Calculated properties

Q: What does PET-OMat-S (machine-learned potential) give for orthorhombic CdCoF4 in Cmmm?
A: The G_H is 27.04 GPa, the Hill-averaged Young's modulus is 73.48 GPa, the Poisson's ratio (Voigt–Reuss–Hill average) is 0.358, the longitudinal sound speed in the polycrystalline material is 5.011 km s⁻¹, the polycrystalline transverse sound velocity is 2.354 km s⁻¹ and the Debye temperature from elastic constants is 327.1 K.

Measurements on MgCO3 (R-3c) find a shear modulus of 68 GPa (magnesite), a Young's modulus of 169.7 GPa (magnesite), a Poisson's ratio of 0.251 (calcite type, 298 K, Hill average from measured single-crystal stiffnesses, ultrasonic pulse), a longitudinal speed of sound of 8.241 km/s (calcite type, 298 K, Hill average from measured single-crystal stiffnesses, ultrasonic pulse) and a transverse speed of sound of 4.751 km/s (calcite type, 298 K, Hill average of single-crystal stiffnesses, ultrasonic pulse).
Task: estimate the DFT (PBEsol) result for magnesite (MgCO3) in R-3c.
Answer: G_H 65.76 GPa, Hill-averaged Young's modulus 164.7 GPa, Poisson's ratio (Voigt–Reuss–Hill average) 0.253, longitudinal sound speed in the polycrystalline material 8.128 km s⁻¹ and polycrystalline transverse sound velocity 4.677 km s⁻¹

Task: estimate the PET-OMAD-S (machine-learned potential) result for trigonal MgCd3S2Se2 in P3m1.
Answer: G_H 15.03 GPa, Hill-averaged Young's modulus 41.25 GPa, second-order elastic constant C11 74.75 GPa, second-order elastic constant C12 46.33 GPa, second-order elastic constant C13 39.68 GPa and second-order elastic constant C33 83.49 GPa

Task: estimate the MS2 result for rock-salt scandium nitride in Fm-3m.
Answer: G_H 173.2 GPa, Hill-averaged Young's modulus 411.8 GPa, second-order elastic constant C11 457.6 GPa, second-order elastic constant C12 101.8 GPa and second-order elastic constant C44 170.2 GPa

Q: What does Stillinger-Weber (force field) give for rhombohedral ordered HgS0.6Se0.4 in R3m?
A: The G_H is 21.81 GPa, the Hill-averaged Young's modulus is 58.49 GPa, the second-order elastic constant C11 is 92.32 GPa, the second-order elastic constant C12 is 48.18 GPa, the second-order elastic constant C13 is 43.42 GPa and the second-order elastic constant C33 is 96.13 GPa.

In experiments on BP (F-43m), the shear modulus is 157 GPa (polycrystal, derived from nanoindentation modulus and X-ray bulk modulus), the Young's modulus is 324 GPa, the C11 is 315 GPa (zincblende), the C12 is 100 GPa (293 K) and the C44 is 160 GPa (zincblende, 298 K, Brillouin scattering).
Q: What does GFN1-xTB (tight binding) give for zinc-blende boron phosphide in F-43m?
A: The G_H is 135.0 GPa, the Hill-averaged Young's modulus is 317.3 GPa, the second-order elastic constant C11 is 304.5 GPa, the second-order elastic constant C12 is 92.01 GPa and the second-order elastic constant C44 is 158.4 GPa.

Experiment gives AlP (F-43m) a microindentation hardness of 5.5 GPa.
Task: estimate the DFT (r2SCAN) result for zinc-blende aluminum phosphide.
Answer: G_H 51.58 GPa, Hill-averaged Young's modulus 130.0 GPa, relative energy vs. the wurtzite polymorph -5.19 meV per atom, Poisson's ratio (Voigt–Reuss–Hill average) 0.261 and Vickers hardness predicted by an empirical model 7.789 GPa

Q: What does MACE-MPA-0 (machine-learned potential) give for orthorhombic HfVO4 in Pmn21?
A: The G_H is 93.66 GPa, the Hill-averaged Young's modulus is 241.8 GPa, the Poisson's ratio (Voigt–Reuss–Hill average) is 0.291, the longitudinal sound speed in the polycrystalline material is 6.727 km s⁻¹, the polycrystalline transverse sound velocity is 3.654 km s⁻¹ and the Debye temperature from elastic constants is 536.5 K.

Task: estimate the MACE-MPA-0 (machine-learned potential) result for rhombohedral CoAl3 in R-3m.
Answer: G_H 42.01 GPa, Hill-averaged Young's modulus 110.1 GPa, second-order elastic constant C11 141.0 GPa, second-order elastic constant C12 75.13 GPa, second-order elastic constant C13 58.44 GPa and second-order elastic constant C33 215.5 GPa

In the lab, C (diamond, Fd-3m) shows a shear modulus of 534.3 GPa (Brillouin scattering) and a Young's modulus of 1200 GPa (approximate value).
Task: estimate the GFN1-xTB (tight binding) result for bct C in I4/mmm.
Answer: G_H 429.7 GPa, Hill-averaged Young's modulus 999.0 GPa, second-order elastic constant C11 1035 GPa, second-order elastic constant C12 230.6 GPa, second-order elastic constant C13 168.9 GPa and second-order elastic constant C33 1239 GPa

Q: What does PET-OMat-S (machine-learned potential) give for tetragonal Sr2ZrNbO6 in P4/mmm?
A: The G_H is 75.32 GPa, the Hill-averaged Young's modulus is 195.3 GPa, the second-order elastic constant C11 is 256.6 GPa, the second-order elastic constant C12 is 141.7 GPa, the second-order elastic constant C13 is 79.93 GPa and the second-order elastic constant C33 is 321.8 GPa.

Task: estimate the SevenNet-0 (machine-learned potential) result for hexagonal Ru7Ir3 in P-6m2.
Answer: G_H 41.56 GPa, Hill-averaged Young's modulus 119.1 GPa, second-order elastic constant C11 346.5 GPa, second-order elastic constant C12 276.0 GPa, second-order elastic constant C13 262.7 GPa and second-order elastic constant C33 389.7 GPa

Task: estimate the PET-OMat-S (machine-learned potential) result for cubic Zr4CN3 in Pm-3m.
Answer: G_H 149.1 GPa, Hill-averaged Young's modulus 369.6 GPa, second-order elastic constant C11 487.4 GPa, second-order elastic constant C12 110.7 GPa, second-order elastic constant C44 127.5 GPa and Poisson's ratio (Voigt–Reuss–Hill average) 0.239

Q: What does DFT-LDA give for Zn3CdTe4 in P-43m?
A: The G_H is 19.78 GPa, the Hill-averaged Young's modulus is 52.76 GPa, the second-order elastic constant C11 is 70.01 GPa, the second-order elastic constant C12 is 44.31 GPa and the second-order elastic constant C44 is 26.41 GPa.

Experiment gives Te (P3221) a shear modulus of 15.7 GPa (A8), a Young's modulus of 39 GPa, a C11 of 33 GPa, a C12 of 8.45 GPa (single crystal), a C13 of 24.5 GPa (single crystal) and a C33 of 72.2 GPa (trigonal, single crystal).
Q: What does revPBE+D3(BJ) give for trigonal tellurium?
A: The G_H is 28.02 GPa, the Hill-averaged Young's modulus is 68.37 GPa, the second-order elastic constant C11 is 64.69 GPa, the second-order elastic constant C12 is 12.45 GPa, the second-order elastic constant C13 is 35.56 GPa and the second-order elastic constant C33 is 90.06 GPa.

Q: What does MACE-MPA-0 (machine-learned potential) give for tetragonal Pb4AlRuTa2O12 in I4/mmm?
A: The G_H is 74.39 GPa, the Hill-averaged Young's modulus is 194.7 GPa, the second-order elastic constant C11 is 275.0 GPa, the second-order elastic constant C12 is 136.8 GPa, the second-order elastic constant C13 is 116.0 GPa and the second-order elastic constant C33 is 245.0 GPa.

Task: estimate the SevenNet-l3i5 (machine-learned potential) result for orthorhombic ordered Mg0.75Zn0.25F2 in Immm.
Answer: G_H 45.38 GPa, Hill-averaged Young's modulus 116.6 GPa, highest phonon frequency at q = 0 for the cell used in the calculation 493.6 cm-1 and ΔE relative to the Cmmm configuration 1.468 meV per atom

In the lab, Co (P63/mmc) shows a shear modulus of 76.5 GPa. In the lab, Co (α (hexagonal), P63/mmc) shows a Young's modulus of 215 GPa (293 K).
Task: estimate the MEAM (force field) result for Co in Im-3m (remark: doubtful: the cell is unstable against strain in DFT).
Answer: G_H 79.22 GPa and Hill-averaged Young's modulus 209.6 GPa

Q: What does DFT (r2SCAN) give for trigonal Cd2Zn2S3Se in P3m1?
A: The G_H is 22.70 GPa, the Hill-averaged Young's modulus is 60.86 GPa, the second-order elastic constant C11 is 90.52 GPa, the second-order elastic constant C12 is 47.91 GPa and the second-order elastic constant C13 is 43.54 GPa.

Task: estimate the DFT (PBE) result for rhombohedral ordered CdSe0.5Te0.5 in R3m.
Answer: G_H 13.98 GPa, Hill-averaged Young's modulus 37.48 GPa, second-order elastic constant C11 61.35 GPa, second-order elastic constant C12 29.18 GPa and second-order elastic constant C13 26.10 GPa

Task: estimate the PET-MAD-S 1.6 (machine-learned potential) result for trigonal PbSiCSn in P3m1.
Answer: G_H 18.51 GPa, Hill-averaged Young's modulus 50.05 GPa, second-order elastic constant C11 83.71 GPa, second-order elastic constant C12 26.51 GPa, second-order elastic constant C13 53.00 GPa and second-order elastic constant C33 88.74 GPa

Q: What does PET-OMat-S (machine-learned potential) give for trigonal CdHgBe2Te4 in P3m1?
A: The G_H is 18.17 GPa, the Hill-averaged Young's modulus is 47.65 GPa, the second-order elastic constant C11 is 62.86 GPa, the second-order elastic constant C12 is 27.59 GPa, the second-order elastic constant C13 is 28.17 GPa and the second-order elastic constant C33 is 90.10 GPa.

Q: What does SevenNet-0 (machine-learned potential) give for cubic TiNbFe4 in F-43m?
A: The G_H is 52.98 GPa, the Hill-averaged Young's modulus is 140.8 GPa, the second-order elastic constant C11 is 201.0 GPa, the second-order elastic constant C12 is 105.5 GPa, the second-order elastic constant C44 is 56.80 GPa and the Poisson's ratio (Voigt–Reuss–Hill average) is 0.329.

Task: estimate the PET-MAD-S 1.6 (machine-learned potential) result for In3GaSb4 in R3m.
Answer: G_H 23.00 GPa, Hill-averaged Young's modulus 58.77 GPa, second-order elastic constant C11 78.11 GPa, second-order elastic constant C12 28.10 GPa, second-order elastic constant C13 24.54 GPa and second-order elastic constant C33 86.26 GPa

Q: What does EAM (force field) give for hexagonal Co2NiAl in P-6m2 (remark: doubtful: it relaxed to a cell whose proportions differ from the given one's by over 8%)?
A: The G_H is 43.79 GPa, the Hill-averaged Young's modulus is 117.1 GPa, the second-order elastic constant C11 is 187.0 GPa, the second-order elastic constant C12 is 102.8 GPa, the second-order elastic constant C13 is 74.16 GPa and the second-order elastic constant C33 is 205.2 GPa.

Q: What does DFT (r2SCAN) give for rhombohedral ordered Ga1.5In0.5O3 in R3?
A: The G_H is 89.32 GPa, the Hill-averaged Young's modulus is 234.9 GPa, the second-order elastic constant C11 is 373.8 GPa, the second-order elastic constant C12 is 178.0 GPa and the second-order elastic constant C13 is 125.5 GPa.

Task: estimate the DFT (PBEsol) result for hexagonal copper indium oxide (CuInO2) in P63/mmc (lattice parameters set to CuScO2 values).
Answer: G_H 23.38 GPa, Hill-averaged Young's modulus 67.38 GPa, second-order elastic constant C11 230.1 GPa, second-order elastic constant C12 121.0 GPa and second-order elastic constant C13 171.9 GPa

Task: estimate the rVV10 result for orthorhombic germanium selenide.
Answer: G_H 15.03 GPa, Hill-averaged Young's modulus 38.42 GPa and Poisson's ratio (Voigt–Reuss–Hill average) 0.278

Q: What does PET-MAD-S 1.6 (machine-learned potential) give for YGa3Al4N8 in Pm?
A: The G_H is 85.49 GPa and the Hill-averaged Young's modulus is 221.8 GPa.

Q: What does SevenNet-l3i5+D3(BJ) (machine-learned potential) give for trigonal MgCd3Zn2Te6 in P3m1?
A: The G_H is 12.15 GPa, the Hill-averaged Young's modulus is 33.18 GPa, the second-order elastic constant C11 is 56.00 GPa, the second-order elastic constant C12 is 35.54 GPa, the second-order elastic constant C13 is 27.87 GPa and the second-order elastic constant C33 is 76.18 GPa.

Task: estimate the SevenNet-0 (machine-learned potential) result for rhombohedral Y3InN4 in R-3m.
Answer: G_H 60.70 GPa, Hill-averaged Young's modulus 159.1 GPa, second-order elastic constant C11 240.0 GPa, second-order elastic constant C12 104.0 GPa, second-order elastic constant C13 82.44 GPa and second-order elastic constant C33 243.2 GPa

Q: What does DFT (PBE) give for marcasite-type FeSe2 in Pnnm?
A: The G_H is 93.06 GPa and the Hill-averaged Young's modulus is 223.7 GPa.